iridarsenite (iridium diarsenide) by HSE06 => Heyd–Scuseria–Ernzerhof (HSE06) bulk modulus B 178 GPa, shear modulus calculated with the HSE06 hybrid functional 117 GPa, modulus of elasticity (HSE06) 288 GPa
corundum-type gallium sesquioxide by HSE06 => Heyd–Scuseria–Ernzerhof (HSE06) bulk modulus B 236 GPa, shear modulus calculated with the HSE06 hybrid functional 103 GPa, modulus of elasticity (HSE06) 271 GPa [experiment: bulk modulus = 220 GPa (powder, synchrotron X-ray diffraction in a diamond-anvil cell); Ga2O3 (C2/m): shear modulus = 79.9 GPa (single crystal, resonant ultrasound spectroscopy); Ga2O3 (R-3c): Young's modulus = 283.4 GPa (film, (0001) face, nanoindentation)]